crystal, space group, system, expt., theory, remark, result
Be12SiB6, P1, -, -, DFT-r2SCAN, -, V/N 7.8 Å^3/atom
CrMnSi4, Cmmm, -, -, DFT-r2SCAN, -, total magnetic moment per atom 0.00 μB/atom
Ca2TaN3, Cmc21, -, -, DFT-r2SCAN, -, V/N 16.2 Å^3/atom
NiPtAl2Si2, P-4m2, -, -, DFT-r2SCAN, -, bulk modulus B_0 159 GPa
ThCuSiTe, P4/nmm, -, -, DFT-r2SCAN, -, D_calc 8.27 g/cm3; E_coh 4.64 eV atom⁻¹; density of states at the Fermi level 0.405 per eV per atom
YBiO4, C2/c, -, -, r²SCAN+rVV10, -, D_calc 7.73 g/cm3; E_coh 5.29 eV atom⁻¹
Rb4SnO4, P212121, -, "Rb4SnO4 (P-1): volume 22.45 Å³/atom (293 K, diffraction)", DFT-r2SCAN, -, V/N 22.9 Å^3/atom
ZrI2, P63/mmc, -, -, r²SCAN+D4, -, area-normalized exfoliation energy 12.7 meV Å⁻²
NbMo2C2, Cmcm, (001) surface, -, DFT-PBEsol, perhaps lowered by a distortion, surface energy 2.39 J/m2
Li3Pt2In3, P-4m2, -, -, DFT-r2SCAN, -, spin polarization of the current (negative for minority spin) 0.00 %; lowest Drude plasma frequency in any crystal direction 5.84 eV; highest Drude plasma frequency along any direction 6.77 eV; ρλ 11.8 10⁻¹⁶ Ω m²; product of bulk resistivity and mean free path along the most favourable axis 10.8 10⁻¹⁶ Ω m²; worst-axis ρλ product 14.4 10⁻¹⁶ Ω m²
Nd2Mn2O7, Cmc21, -, -, r²SCAN+U, 4f levels left out, calculated smallest direct gap 0.82 eV
RaBa2SrCe4As8, C2/m, -, -, DFT-r2SCAN, -, elastic shear modulus 32 GPa; E-modulus 80 GPa
ScAlO3, P63/mmc, -, -, DFT-r2SCAN, -, high-frequency dielectric constant ε_∞ (r2SCAN) 3.76
δ-SrSiO3, -, -, -, Boltzmann equation in r²SCAN, -, "wave-like tunneling fraction of the lattice thermal conductivity at 300 K from the Boltzmann transport equation with r2SCAN 12.87 %; κ_L anisotropy (max/min) at 300 K from the r²SCAN phonon BTE 1.71; lowest principal lattice thermal conductivity at 300 K from the phonon Boltzmann equation with r2SCAN force constants 1.84 W/mK; ⟨Γ/ω⟩ (phonon BTE, r2SCAN, 300 K) 2.16 %; isotropic average of the lattice thermal conductivity at 300 K at the r2SCAN level 2.43 W/mK"
TbScSe2(01-11) slab, P-3m1, -, -, DFT-r2SCAN, -, work function Φ 2.79 eV
FeGa2N3, Cmc21, -, -, DFT-r2SCAN, -, total magnetic moment per atom 0.00 μB/atom
SrCo12B6, R-3m, -, -, DFT-r2SCAN, -, D_calc 7.50 g/cm3; E_hull (compound itself excluded from the hull) 22 meV per atom; E_coh 5.21 eV atom⁻¹; density of states at the Fermi level 0.47 per eV per atom
Na3Li8Er3O10, C2/c, -, -, DFT-r2SCAN, -, V/N 10.5 Å^3/atom
Nd3Al5O12 garnet, -, -, -, DFT-r2SCAN, -, D_calc 5.48 g/cm3; E_hull (compound itself excluded from the hull) 33 meV per atom
CuTe5, Cmcm, -, -, r²SCAN+rVV10, -, heat of formation 0.04 eV atom⁻¹
Ag2MgTe2(100) slab, Fdd2, -, -, r²SCAN+rVV10, -, VBM depth below vacuum 5.49 eV
CsYZnS3, Cmcm, -, -, r²SCAN+rVV10, -, heat of formation -1.80 eV atom⁻¹
MgIn(112) slab, P4/mmm, -, -, DFT-r2SCAN, -, surface energy 0.61 J/m2
AlHf3S6, I41/amd, -, -, r²SCAN+rVV10, -, width of the photon-energy range with indefinite permittivity 0.18 eV; chroma in the L*a*b* color space 18; lightness L* 51; redness (a*) 18; b* value 1; lowest principal plasma energy 1.18 eV
HoCo2B2, I4/mmm, -, -, DFT-r2SCAN, -, "r2SCAN electron-phonon resistivity at 300 K in the lowest-resistivity direction 9.23 micro-ohm cm; resistivity ratio of the least conductive to the most conductive direction at the r2SCAN level 1.58; phonon-limited resistivity at 77 K from the Ziman formula (r2SCAN) 1.27 micro-ohm cm; temperature coefficient of resistivity (TCR) due to electron-phonon scattering at 300 K 0.433 % per K; electron transport lifetime τ_tr at 300 K (Drude model, r2SCAN) 19.9 fs; unscreened plasma frequency ω_p from the r²SCAN functional 4.48 eV"
AgIn3Sb2Te2, P-4m2, -, -, DFT-HSE06, -, calculated smallest direct gap 0.45 eV
La3Al5O12, Ia-3d, temperature: 600, -, "Boltzmann equation in PET-MAD, on a structure that the potential relaxed and DFT didn't", -, "fractional contribution of the wave-like channel to κ_ph at T = 600 K from the BTE using a machine-learning potential (MLP) 27.24 %; 4-phonon scattering normalised by total scattering for heat-transporting modes at 600 K (phonon Boltzmann equation, MLFF) 4.6 %; MFP below which phonons contribute 50% of κ_lat at 600 K (ML potential, BTE) 73.5 nm; κ_L along a at 600 K (MLIP, BTE) 4.12 W/mK; lattice thermal conductivity κ_b at 600 K from BTE calculations with an ML potential 4.12 W/mK; lattice contribution to the c-axis thermal conductivity at 600 K from Boltzmann transport theory with a machine learning potential (MLP) 4.12 W/mK"
LuCu6In4GaO12, P-31m, -, -, DFT-r2SCAN, -, bulk modulus B_0 143 GPa
w-BN, -, -, -, G₀W₀@r²SCAN, -, calculated smallest direct gap from G0W0 with spin-orbit coupling 10.82 eV; calculated energy difference between the lowest direct and fundamental quasiparticle gaps (G₀W₀ including spin–orbit coupling) 3.44 eV
Cs3Bi2V3O12, P63, -, -, DFT-r2SCAN, -, bulk modulus B_0 22 GPa
DyInI3Br, P-1, -, -, r²SCAN+rVV10, 4f moments left out, total magnetic moment per atom 0.00 μB/atom
Tb2GeH3, Cmcm, -, -, DFT-r2SCAN, -, V/N 13.9 Å^3/atom